Calculated properties

Calculations on RhRu9 (P-6m2) (biaxially strained by -1% in the (0001) plane) with LAK yield a theoretical bandgap energy of 0.00 eV. With r2SCAN meta-GGA, we obtain for gallium antimonide (Pa-3) a theoretical bandgap energy of 0.00 eV. When GaSb (phase not stated) is measured, the band gap is 0.67 eV (near room temperature). Calculations on ordered In0.75Al0.25P0.5Sb0.5 (Amm2) with GGA-PBEsol (remark: doubtful: so small a gap may close between the k-points) yield a theoretical bandgap energy of 0.08 eV. Calculations on Ba2OTe (R-3m) (biaxially strained by +0.75% in the (11-20) plane) with GGA-PBE yield a theoretical bandgap energy of 0.98 eV. Experimentally, unstrained Ba2OTe (P4/nmm) has a band gap of 2.93 eV (single crystal, optical absorption edge). With HSE06@PBE, we obtain for ordered Ga0.5Al0.5Sb (P-4m2) (pressure: 2 GPa) a theoretical bandgap energy of 0.98 eV. Calculations on hexagonal lanthanum oxysulfide with r2SCAN meta-GGA yield a theoretical bandgap energy of 3.42 eV. With HSE06@PBE, we obtain for Zn2CdO3 (Cmc21) (+3% biaxial strain in the (001) plane) a theoretical bandgap energy of 1.84 eV. With GGA-PBE, we obtain for ClIn2P (P-6m2) a theoretical bandgap energy of 0.64 eV. With GGA-PBE, we obtain for CN2Ti2V (C2) (chemically ordered, C2) a theoretical bandgap energy of 0.00 eV. Calculations on Sb2Te3 (R-3m) (at 1.5 GPa) with r²SCAN+rVV10 yield a theoretical bandgap energy of 0.00 eV. Experiment gives Sb2Te3 (rhombohedral, R-3m) at ambient pressure a band gap of 0.3 eV. With B3LYP, we obtain for HfSSe3Sn (P3m1) a theoretical bandgap energy of 1.38 eV. Calculations on a freestanding sheet of AsBiSe2Te with GLLB-SC yield a theoretical bandgap energy of 1.77 eV.